CuAu-I-type PtMn, +1.6% strain along [001], no Poisson relaxation by PBEsol (remark: doubtful: the run may have ended in a false, metastable or unconverged electronic or spin state) → electronic DOS in a window of about ±0.4 eV centered on the Fermi energy 0.623 states/eV per atom, max. Γ phonon freq. (computed cell) 224.6 cm⁻¹, maximum site-projected spin moment 3.541 μ_B; vs observed: unstrained PtMn (P4/mmm): ordered moment = 4.3 μB (powder, for Mn, 295 K, neutron diffraction)